formula & space group & case & theory & remark & result & lab value \\
\hline
In4Ga3AlAs8 & P-4m2 & -1.5% uniaxial strain along [110] & Hartree-Fock & - & calculated smallest direct gap 6.594 eV & - \\
orthorhombic Cs$_{2}$PSbZn$_{2}$ & Pmmn & - & PBEsol & - & calculated energy band gap 0.22 eV & - \\
layered perovskite Sr2MoO4 & I4/mmm & -1% uniaxial strain along [001] & PBEsol & - & near-Fermi-level density of states (DOS, window half-width ≈ 0.2 eV) 0.386 states/eV per atom; energy difference ΔE with respect to the unstrained lattice 1.096 meV/atom; applied uniaxial stress (σ > 0 for tension) -2.138 GPa & - \\
stannite copper cadmium tin sulfide & I$\bar{4}$2m & - & vdW-DF-cx & - & volume per atom 21.4 A^3/atom & - \\
triclinic C$_{11}$H$_{12}$FIN$_{4}$O$_{3}$ & P1 & P = 1 GPa & rVV10 & - & wavenumber of the lowest-lying optical phonon at the Brillouin zone centre (negative if imaginary) 47.81 cm-1 & - \\
monoclinic InS$_{3}$Sc & P2/m & - & r²SCAN & - & ΔE$_{f}$ -1.19 eV/atom & - \\
PrCoC$_{2}$ & Cc & - & PBEsol & - & near-Fermi-level density of states (DOS, window half-width ≈ 0.2 eV) 1.718 states/eV per atom; degree of spin polarisation around E$_{F}$ 83.78 %; largest atomic spin magnetic moment 1.783 Bohr magnetons & - \\
cubic Ca$_{8}$Pt & Fm$\bar{3}$m & - & TPSS & doubtful & near-Fermi-level density of states (DOS, window half-width ≈ 0.2 eV) 0.938 states/eV per atom & - \\
metacinnabar (mercury sulfide) & - & - & PBEsol & - & energy relative to the R3m phase -2.74 meV/atom & - \\
tetragonal As$_{2}$La$_{2}$MnSe$_{2}$Zn & P$\bar{4}$m2 & - & TM & not the ground state & total magnetic moment per atom 0.00 μB per atom & - \\
Cu2MoSe4 & C2 & - & rev-vdW-DF2 & doubtful: it relaxed to a cell whose proportions differ from the given one's by over 8% & volume per atom 22.7 A^3/atom & - \\
Zr3Pt4As4 & I-42m & - & r²SCAN & - & D$_{calc}$ 9.815 g/cm3; mean NN distance 2.627 Å; lattice parameter along the a axis 6.163 Å; unit cell dimension c 12.06 Å; mean first-shell distance ⟨R⟩ for the As site 2.784 Å & - \\
Zr2PdAu3 & P4mm & - & r²SCAN & - & volume per atom 18.3 A^3/atom & - \\
rhombohedral ordered Hf$_{0.8}$Ti$_{0.2}$C & R$\bar{3}$m & - & PET-OMat-S (machine-learned potential) & - & wavenumber of the lowest-lying optical phonon at the Brillouin zone centre (negative if imaginary) 80.84 cm-1 & - \\
orthorhombic CHN & Imm2 & - & r²SCAN+D3(BJ) & - & electron effective mass m* 0.96 m0 & - \\
NbMo2S3Se3 & P3m1 & - & r²SCAN+D3(BJ) & - & D$_{calc}$ 5.844 g/cm3; mean NN distance 2.467 Å; lattice parameter along the a axis 3.289 Å; unit cell dimension c 18.74 Å; mean distance d$_{avg}$ of the 6 nearest atoms from the Mo site 2.475 Å & - \\
Pu2O3 & P-3m1 & +3.6% uniaxial strain along [11-20], other dimensions held & r²SCAN & - & largest atomic spin magnetic moment 4.365 Bohr magnetons; energy difference ΔE with respect to the unstrained lattice 13.62 meV/atom; applied uniaxial stress (σ > 0 for tension) 7.918 GPa & unstrained Pu2O3 (P-3m1): ordered moment = 0.6 μB (powder, for Pu, neutron diffraction below the Neel temperature of 19 K) \\
orthorhombic Hf$_{2}$NbTl & Cmcm & - & PBEsol & - & bulk modulus 125 GPa & - \\
orthorhombic CrSn$_{2}$ & Fddd & - & SG4 & - & near-Fermi-level density of states (DOS, window half-width ≈ 0.4 eV) 0.818 states/eV per atom & - \\
Cu2Co2TeO6 & C2/m & - & vdW-DF-cx+U & - & near-Fermi-level density of states (DOS, window half-width ≈ 0.4 eV) 0.348 states/eV per atom; degree of spin polarisation around E$_{F}$ -76.81 %; largest atomic spin magnetic moment 2.572 Bohr magnetons & - \\
cubic CaGeHg$_{2}$ & Fm$\bar{3}$m & - & HSE06 & doubtful: the cell is unstable against strain in DFT & elastic stiffness c11 48.72 GPa; elastic stiffness c12 48.68 GPa; elastic stiffness c44 13.30 GPa & - \\
CaTaNO2 & P4/mmm & - & SCAN & - & calculated smallest direct gap 0.781 eV & CaTaNO2 (orthorhombic perovskite, Pnma): band gap = 2.4 eV (powder, diffuse reflectance) \\
tetragonal Br$_{4}$Cs$_{2}$Ge & I4/mmm & - & PBE0 & - & volume per atom 39.7 A^3/atom & - \\
Lu3O8 & P-62m & - & PBEsol & without LO-TO splitting & maximum zone-center phonon frequency (no LO-TO splitting) 505 cm-1 & - \\